Experimentally, Cd4As2Br3 (Pa-3) has a = 12.625 Å (150 K, diffraction). Within PBE, cubic Cd$_4$As$_2$Br$_3$ [Pa-3] is found to have a lattice parameter along the a axis of 12.943 angstrom.
As measured, La2Hf2O7 (Fd-3m) has a = 10.77 Å (pyrochlore). pyrochlore La2Hf2O7 [Fd-3m] was studied in revPBE+D3, where its lattice parameter along the a axis equals 10.780 angstrom.
monoclinic Zn$_2$MoO$_7$Se [P2$_1$] was studied in rev-vdW-DF2, where its lattice parameter along the a axis equals 5.164 angstrom, its unit-cell parameter b equals 8.357 angstrom, its lattice constant c equals 7.262 angstrom and its β angle equals 99.07 degrees.
Experimentally, ZnGa2S4 (I-4) has a = 5.274, c = 10.44 Å (defect chalcopyrite, 298 K, structure uncertain). Within SCAN, defect chalcopyrite zinc thiogallate is found to have a lattice parameter along the a axis of 5.299 angstrom and a lattice constant c of 10.372 angstrom.
In experiments on KV2O13I3 (Ima2), a = 14.136, b = 10.201, c = 8.064 Å (293 K, diffraction, on the paper's own axes). orthorhombic KV$_2$O$_{13}$I$_3$ [Ima2] was studied in vdW-DF-cx, where its lattice parameter along the a axis equals 13.809 angstrom, its unit-cell parameter b equals 10.158 angstrom and its lattice constant c equals 7.843 angstrom.
When CuGeO3 (Pmma) is measured, a = 8.47 Å (295 K, b of the source's Pbmm setting, on the paper's own axes). orthorhombic copper germanate was studied in r2SCAN, where its lattice parameter along the a axis equals 8.505 angstrom, its unit-cell parameter b equals 2.949 angstrom and its lattice constant c equals 4.845 angstrom.
Experimentally, Ni2B (I4/mcm) has a = 4.98, c = 4.24 Å (CuAl2 type (C16)). tetragonal Ni$_2$B (dinickel boride) [I4/mcm] was studied in HSE06, where its lattice parameter along the a axis equals 4.898 angstrom and its lattice constant c equals 4.251 angstrom.
In the lab, Fe2B (I4/mcm) shows a = 5.1 Å (tetragonal). Within BEEF-vdW, tetragonal diiron boride is found to have a lattice parameter along the a axis of 5.082 angstrom and a lattice constant c of 4.258 angstrom.
Experiment gives NbC (Fm-3m) a = 4.48 Å (NaCl type). rock-salt niobium(IV) carbide was studied in rev-vdW-DF2, where its lattice parameter along the a axis equals 4.474 angstrom.
In the lab, Zn2BaAs2 (Pnma) shows a = 10.01, b = 4.246, c = 10.91 Å (diffraction, on the paper's own axes). Within HSE06, alpha-Zn$_2$BaAs$_2$ is found to have a lattice parameter along the a axis of 10.056 angstrom, a unit-cell parameter b of 4.248 angstrom and a lattice constant c of 10.904 angstrom.
In experiments on Pb4V2O21Se6 (Fdd2), a = 12.215, b = 25.029, c = 13.015 Å (296 K, diffraction, on the paper's own axes). Within vdW-DF-cx, orthorhombic Pb$_4$V$_2$O$_{21}$Se$_6$ [Fdd2] is found to have a lattice parameter along the a axis of 12.269 angstrom, a unit-cell parameter b of 24.658 angstrom and a lattice constant c of 12.941 angstrom.
Experimentally, TiOCl (Pmmn) has a = 3.786, c = 8.045 Å (orthorhombic undistorted, diffraction, on the paper's own axes). Within RPBE, TiOCl [Pmmn] (remark: it relaxed far from the starting structure) is found to have a lattice parameter along the a axis of 3.302 angstrom, a unit-cell parameter b of 4.064 angstrom and a lattice constant c of 9.186 angstrom.
In experiments on Ag2KPS4 (I-42m), a = 6.647, c = 8.169 Å (diffraction). tetragonal Ag$_2$KPS$_4$ [I-42m] was studied in MS2, where its lattice parameter along the a axis equals 6.613 angstrom and its lattice constant c equals 8.269 angstrom.
In the lab, AgYbGe (P-62m) shows a = 7.05, c = 4.14 Å (ZrNiAl type, 298 K). Within B3LYP, hexagonal AgYbGe [P-62m] is found to have a lattice parameter along the a axis of 7.310 angstrom and a lattice constant c of 4.420 angstrom.
Experiment gives MnPSe3 (R-3) a = 6.38 Å. MnPSe3 [R-3] was studied in revTPSS (remark: it relaxed far from the starting structure), where its lattice parameter along the a axis equals 6.344 angstrom and its lattice constant c equals 25.597 angstrom.
In experiments on ZnBr2 (I41/acd), a = 11.434, c = 21.8 Å. tetragonal ZnBr$_2$ (zinc dibromide) [I4$_1$/acd] was studied in r2SCAN, where its lattice parameter along the a axis equals 11.809 angstrom and its lattice constant c equals 21.537 angstrom.
When Ga2Na2GeS6 (Fdd2) is measured, a = 12.405, b = 22.73, c = 7.274 Å (single crystal, 293 K, single-crystal X-ray diffraction, on the paper's own axes). orthorhombic Ga$_2$Na$_2$GeS$_6$ [Fdd2] was studied in PBEsol, where its lattice parameter along the a axis equals 12.529 angstrom, its unit-cell parameter b equals 22.442 angstrom and its lattice constant c equals 7.313 angstrom.
In experiments on Ga4Mn (Im-3m), a = 5.596 Å (cubic PtHg4 type, 300 K, powder X-ray diffraction). Within r2SCAN+D3, cubic Ga$_4$Mn [Im-3m] is found to have a lattice parameter along the a axis of 5.540 angstrom.
Measurements on Nb2SnC (P63/mmc) find a = 3.247, c = 13.771 Å (293 K, powder X-ray diffraction). niobium tin carbide MAX phase [P6$_3$/mmc] was studied in rev-vdW-DF2, where its lattice parameter along the a axis equals 3.258 angstrom and its lattice constant c equals 13.789 angstrom.
Measurements on Fe2CuS3 (Pnma) find a = 6.459, b = 11.104, c = 6.22 Å (orthorhombic cubanite, single crystal, 300 K, Pcmn setting, single-crystal X-ray diffraction, on the paper's own axes). cubanite (Fe$_2$CuS$_3$) [Pnma] was studied in r2SCANh, where its lattice parameter along the a axis equals 6.251 angstrom, its unit-cell parameter b equals 11.121 angstrom and its lattice constant c equals 6.481 angstrom.
As measured, Sc5Ge3 (P63/mcm) has a = 7.939, c = 5.883 Å (Mn5Si3 type, x-ray diffraction). Within vdW-DF2, hexagonal Sc$_5$Ge$_3$ [P6$_3$/mcm] is found to have a lattice parameter along the a axis of 8.075 angstrom and a lattice constant c of 6.026 angstrom.
In experiments on Cr3Si (Pm-3n), a = 4.56 Å (cubic). Within OFR2, Cr3Si [Pm-3n] is found to have a lattice parameter along the a axis of 4.470 angstrom.
When Ba2YTaO6 (Fm-3m) is measured, a = 8.423 Å (powder, X-ray diffraction). Within RPBE, Ba2YTaO6 [Fm-3m] is found to have a lattice parameter along the a axis of 8.584 angstrom.
Experimentally, TmPt3 (Pm-3m) has a = 4.042 Å (ordered Cu3Au type). TmPt3 [Pm-3m] was studied in revPBE, where its lattice parameter along the a axis equals 4.110 angstrom.
As measured, Mg3Sb2 (P-3m1) has a = 4.573, c = 7.229 Å (D5_2). trigonal Mg$_3$Sb$_2$ (magnesium antimonide) [P-3m1] was studied in r2SCAN+rVV10, where its lattice parameter along the a axis equals 4.554 angstrom and its lattice constant c equals 7.216 angstrom.
In experiments on NbRh3 (Pm-3m), a = 3.865 Å (L1_2). NbRh3 [Pm-3m] was studied in PBEsol, where its lattice parameter along the a axis equals 3.845 angstrom.
When AgBr (Fm-3m) is measured, a = 5.77 Å (fcc). rock-salt AgBr [Fm-3m] was studied in PBEsol, where its lattice parameter along the a axis equals 5.676 angstrom.
Measurements on SrGa2S4 (Fddd) find a = 12.222, b = 20.501, c = 20.843 Å (orthorhombic layered, single crystal, 293 K, Fddd setting, single-crystal XRD, on the paper's own axes). orthorhombic SrGa$_2$S$_4$ (strontium thiogallate) [Fddd] was studied in r2SCAN0, where its lattice parameter along the a axis equals 12.208 angstrom, its unit-cell parameter b equals 20.548 angstrom and its lattice constant c equals 21.004 angstrom.
In experiments on In6S7 (P21/m), a = 9.09, b = 3.887 Å (crystal structure determination, on the paper's own axes). Within r2SCAN+D3, monoclinic In$_6$S$_7$ (hexaindium heptasulfide) [P2$_1$/m] is found to have a lattice parameter along the a axis of 9.103 angstrom, a unit-cell parameter b of 3.884 angstrom, a lattice constant c of 17.193 angstrom and a β angle of 101.80 degrees.
In the lab, CsGeB3O7 (Pna21) shows a = 9.542, b = 9.823, c = 7.009 Å (293 K, diffraction, on the paper's own axes). Within optB86b-vdW, CsGeB3O7 [Pna21] is found to have a lattice parameter along the a axis of 9.578 angstrom, a unit-cell parameter b of 9.711 angstrom and a lattice constant c of 7.031 angstrom.
Measurements on PbMoO4 (I41/a) find a = 5.435, c = 12.11 Å (wulfenite). Within PBE+U, wulfenite (PbMoO4) [I41/a] is found to have a lattice parameter along the a axis of 5.514 angstrom and a lattice constant c of 12.299 angstrom.
Experiment gives NiLuC2 (Amm2) a = 3.451, b = 4.479, c = 5.986 Å (single crystal, 298 K, single-crystal XRD, on the paper's own axes). orthorhombic NiLuC$_2$ [Amm2] was studied in BLYP, where its lattice parameter along the a axis equals 3.554 angstrom, its unit-cell parameter b equals 4.523 angstrom and its lattice constant c equals 6.047 angstrom.